- Rb₂CdIn₄As (P4mm, no. 99): PBEsol computed VBM–CBM gap 0.0 eV
- Hg₂Sb₃Br (C2/c, no. 15): HSE06 computed VBM–CBM gap 1.2 eV
- wadeite-type K₂TiSi₃O₉: HSE06 computed VBM–CBM gap 5.2 eV
- AuCl (I41/amd): HSE06 computed VBM–CBM gap 2.3 eV
- K2Sc2Se3S (P21/m): HSE06 computed VBM–CBM gap 2.3 eV
- Na2PbTeO6 (R-3): HSE06 computed VBM–CBM gap 2.0 eV
- Cs₂LuF₅ (Imm2, no. 44): r²SCAN computed VBM–CBM gap 6.8 eV
- Ca₂MgBiH₄ (P4/mmm, no. 123): PBE computed VBM–CBM gap 0.0 eV
- Cs₂NaCoF₆ (Fm3̄m, no. 225): HSE06 computed VBM–CBM gap 4.2 eV
- K4HgSb2 (R-3m): HSE06 computed VBM–CBM gap 1.4 eV
- Cs₂AgCuI₄ (P4̄m2, no. 115): HSE06 computed VBM–CBM gap 3.3 eV
- zinc sulfate (Cmcm, no. 63): HSE06 computed VBM–CBM gap 6.0 eV
- ZrOsP (P6̄2m, no. 189): PBEsol computed VBM–CBM gap 0.0 eV [experimental value: band gap 0 eV (C22 (Fe2P type), a metal, no gap)]
- rubidium dichromate (C2/c, no. 15): DD-r²SCANH with spin-orbit coupling computed VBM–CBM gap 6.2 eV
- FrLaO2 (Pna21): HSE06 computed VBM–CBM gap 3.3 eV
- SnSe (R-3m): HSE06+D3 computed VBM–CBM gap 0.0 eV [experimental value: SnSe (Pnma): band gap 0.88 eV (polycrystal, 95% dense, UV-Vis-NIR reflectance)]
- UV2O8 (Pmmn): r²SCAN computed VBM–CBM gap 1.5 eV
- K3SbS4 (I-43m): r²SCAN+rVV10 computed VBM–CBM gap 2.6 eV
- LiSn₂As₂ (R3̄m, no. 166): r²SCAN computed VBM–CBM gap 0.0 eV
- K3GeF7 (P4/mbm), start: r²SCAN: GW (G0W0 from r²SCAN) computed VBM–CBM gap 10.0 eV
- Lu₃RuH₈ (Pm3̄m, no. 221): PBE computed VBM–CBM gap 0.0 eV
- KTlCl₂ (Fm3̄m, no. 225): an optimally tuned hybrid with spin-orbit coupling computed VBM–CBM gap 5.7 eV
- orthorhombic zinc monoantimonide: HSE06 computed VBM–CBM gap 0.6 eV [experimental value: band gap 0.56 eV (298 K, from conductivity slope or optical absorption edge, not stated which)]
- RbBa₂SbS₅ (I4/mcm, no. 140): HSE06 computed VBM–CBM gap 1.5 eV
- CdZnGe2O6 (R-3): DD-r²SCANH with spin-orbit coupling computed VBM–CBM gap 4.9 eV
- CdIn₂I₄ (I4̄2m, no. 121): HSE06 computed VBM–CBM gap 1.1 eV
- SrPb₂Bi₂ (P3̄m1, no. 164): r²SCAN computed VBM–CBM gap 0.0 eV
- CuS (Cm): r²SCAN computed VBM–CBM gap 0.0 eV
- Rb₂Pt (P6₃/mmc, no. 194): HSE06 computed VBM–CBM gap 2.2 eV
- indium antimonate (P2/c, no. 13): HSE06 computed VBM–CBM gap 3.0 eV
- ScInS₃ (R3̄, no. 148): HSE06 computed VBM–CBM gap 2.5 eV
- Cs₂Te₂S (P2₁, no. 4): HSE06 computed VBM–CBM gap 1.6 eV